Calculated properties

Experimentally, Bi2CaMg2 (P-3m1) has a volume of 29.57 Å³/atom (173 K, diffraction).
Q: What does LDA give for Bi2CaMg2 (#194) (compare: structure)?
A: The volume in LDA is 29.02 Å³ per atom and the formation energy in LDA is -0.567 eV per atom.